Calculated properties

CeNi2SiGe [No. 107]; SevenNet-l3i5 (machine-learned potential); arithmetic mean of the Voigt and Reuss shear moduli: 45.67 GPa; polycrystalline Young's modulus (Hill): 121.9 GPa; stiffness matrix element C11: 191.2 GPa; stiffness matrix element C12: 69.89 GPa; stiffness matrix element C13: 103.6 GPa; stiffness matrix element C33: 171.2 GPa
Ga5AlP6 [Cm]; DFT (PBEsol); a-axis lattice constant: 6.665 Å; b-axis lattice constant: 11.54 Å; lattice constant c: 6.665 Å; theoretical density: 3.857 g/cm³; mean distance to the closest neighbouring atom: 2.355 Å; angle between the a and c axes of the conventional cell: 109.5 deg
TiAl2 [No. 63], neutral aluminum-site vacancy (VAl) (next to 8 Al and 4 Ti), 36-atom supercell, Ti-rich conditions; PET-OMat-S (machine-learned potential); E_f: 1.70 eV
MoPt2Si3 [No. 26]; DFT (PBEsol); a-axis lattice constant: 3.481 Å; b-axis lattice constant: 9.153 Å; lattice constant c: 5.477 Å [measured: a = 3.484, b = 9.151, c = 5.482 Å (293 K, diffraction, on the paper's own axes)]
beta-molybdenum monoboride(001) surface [No. 63], 10.7 Å thick film; MACE-MPA-0 (machine-learned potential); surface energy: 3.36 J m⁻²
PbAs2O6 [No. 162], titanium substituting for arsenic (TiAs), 1 out of 6; DFT (PBE) (remark: doubtful: it includes the strain energy of another functional's geometry); substitution energy: -4.15 eV
indium bismuthide, film, in (100) orientation,, film thickness ~12 Å; DFT (PBEsol); work function φ: 4.15 eV
WMoSe3Te [No. 12], atomically thin sheet, number of layers: 1; MACE-MPA-0+D3(BJ) (machine-learned potential); cleaving energy: 0.52 J m⁻²
Al3PAs2 [P3m1], neutral Al vacancy (next to 4 As), 24-atom cell, from the pure elements; MACE-MPA-0+D3(BJ) (machine-learned potential); E_f: 3.82 eV
InGa5Se4S2 [No. 8], atomically thin sheet, 2L; DFT-LDA; computed band-gap energy: 1.42 eV
Ga2CO [No. 156]; SevenNet-l3i5 (machine-learned potential); volume per atom: 12.8 Å3/atom
aluminum oxychloride [No. 59], atomically thin sheet, number of layers: 1; PBE+D3(BJ); E_vac − E_VBM: 7.86 eV
Si3N4, (0001) film, about 7 Å thick; HSE06@PBE; computed E_g^dir: 3.256 eV
half-Heusler GdPtBi, neutral oxygen in an interstitial position (O_i), 24-atom host supercell, chemical potentials taken from the elemental phases; SevenNet-0 (machine-learned potential); E_f: -1.83 eV
α-zinc diphosphide(001) surface [No. 96], 9.2 Å thick film; DFT (PBEsol); mean distance to the closest neighbouring atom: 2.220 Å; slab thickness d between the centres of the outermost atoms: 7.387 Å; closest atom–atom distance: 2.171 Å
ZnAl2Se4 [I-4]; DFT-LDA; volume per atom: 22.9 Å3/atom [measured: volume 23.58 Å³/atom (diffraction)]
In2Ga2SbP3 [Cmm2]; PET-OMat-S (machine-learned potential); volume per atom: 25.8 Å3/atom
ZrTiC2 [R-3m], neutral Zr vacancy, 28-atom cell; DFT (PBEsol); average outward relaxation of the first-neighbor shell around the defect: 0.069 Å; maximum host-atom displacement: 0.072 Å
Al2AsBi(11-20) surface [No. 156], 12.8 Å thick film; DFT (PBE); surface energy: 0.31 J m⁻²
Cu2Al5(010) surface [No. 2], 11.3 Å thick film; WC (remark: doubtful: it includes the strain energy of another functional's geometry); surface energy: 1.10 J m⁻²
zinc-blende cadmium telluride(110) surface, 11.7 Å thick film; DFT (PBE); E_vac − E_VBM: 5.27 eV [measured: ionisation energy 5.8 eV ((110) face)]
CdCl2 [R-3m]; PET-MAD-S 1.6 (machine-learned potential) (remark: doubtful: it includes the strain energy of another functional's geometry); formation enthalpy: -1.38 eV atom⁻¹ [measured: formation enthalpy -391.5 kJ/mol (C19, 298.15 K)]
WMoSi4, film, in (010) orientation,, ~8 Å thick ({001} of the parent tetragonal lattice), outermost Si replaced by Al; PW91 (remark: doubtful); average DOS within approximately ±0.2 eV of the Fermi level: 0.764 states/eV per atom
GaBi [P4/nmm], (100) surface, 11.7 Å film; LDA (VWN) (remark: doubtful: it includes the strain energy of another functional's geometry); surface energy: 0.58 J m⁻²
InGaPSb [No. 25], hafnium substituting for indium (HfIn), with 25% hafnium; DFT (PBE); a-axis lattice constant: 4.252 Å; b-axis lattice constant: 4.311 Å; lattice constant c: 6.125 Å; mean dopant–neighbour distance over the 4 closest atoms: 2.675 Å; relative variation of the volume per atom: -0.143 %
zinc-blende ZnS [F-43m]; DFT (PBEsol); volume per atom: 19.2 Å3/atom [measured: volume 19.84 Å³/atom (diffraction)]
vanadium-gallium(010) surface [No. 65], 6.2 Å thick film; RPBE+SOC; average DOS within approximately ±0.2 eV of the Fermi level: 1.217 states/eV per atom
moncheite (platinum ditelluride), (10-10) surface plane, 10.5 Å thick film; DFT (PBE); mean distance to the closest neighbouring atom: 2.675 Å; slab thickness d between the centres of the outermost atoms: 9.114 Å; closest atom–atom distance: 2.674 Å
orthorhombic platinum monogermanide; DFT-LDA (remark: doubtful: it includes the strain energy of another functional's geometry); formation enthalpy: -0.44 eV atom⁻¹ [measured: formation enthalpy -91 kJ/mol (by direct synthesis calorimetry)]
CeB6 [Pm-3m], (111) surface, 7.1 Å film; DFT (PBEsol); mean distance to the closest neighbouring atom: 1.798 Å; slab thickness d between the centres of the outermost atoms: 5.496 Å; closest atom–atom distance: 1.613 Å
TiVCo2Si2 [Pmn21], (100) surface, 7.2 Å film; DFT (r2SCAN); work function φ: 4.60 eV
Ga3AlAs2Bi2 [No. 8]; PET-MAD-S 1.6+D3(BJ) (machine-learned potential); lowest Γ-point phonon frequency excluding acoustic modes (imaginary reported as negative): 41.50 cm^-1